Calculations on Cu<sub>2</sub>W (#139) with r²SCAN yield a volume of 13.0 A^3/atom.
Calculations on In<sub>5</sub>Mg<sub>3</sub>Pt<sub>4</sub> (#215) with r²SCAN+rVV10 yield a volume of 21.0 A^3/atom.
With GGA-PBEsol, we obtain for tetragonal InLiO<sub>2</sub> a volume of 10.9 A^3/atom.
With r²SCAN, we obtain for HgNa<sub>2</sub>GeSe<sub>4</sub> (#121) a volume of 24.7 A^3/atom.
With PET-OMAD-S (machine-learned potential), we obtain for ordered In<sub>0.25</sub>Al<sub>0.75</sub>As<sub>0.5</sub>Sb<sub>0.5</sub> (#160) (under 1.5 GPa pressure) a volume of 26.6 A^3/atom.
With HSE, we obtain for Pb<sub>2</sub>SnIn<sub>3</sub>Sb<sub>3</sub> (#146) a volume of 30.4 A^3/atom.
Calculations on Cu3Au-type Ir<sub>3</sub>Ti (under 10 GPa pressure) with r²SCAN yield a volume of 13.9 A^3/atom. Experimentally, Ir3Ti (Pm-3m) at ambient pressure has a volume of 14.36 Å³/atom (diffraction).
With PET-MAD-S 1.6+D3(BJ) (machine-learned potential), we obtain for ordered ZnS<sub>0.5</sub>Se<sub>0.5</sub> (#25) a volume of 20.8 A^3/atom.
With GGA-PBEsol, we obtain for Ag<sub>2</sub>CuC<sub>3</sub>N<sub>3</sub>S<sub>3</sub> (#8) a volume of 19.8 A^3/atom.
With r²SCAN+SOC, we obtain for Sn<sub>8</sub>PtZn<sub>3</sub> (#221) a volume of 24.3 A^3/atom.
Calculations on ordered Cd<sub>0.375</sub>Hg<sub>0.25</sub>Zn<sub>0.375</sub>S (#156) (-3% biaxial strain parallel to (0001)) with HSE yield a volume of 22.6 A^3/atom.
Calculations on Sr2LaTaO6 (R-3) with r²SCAN yield a volume of 15.2 A^3/atom.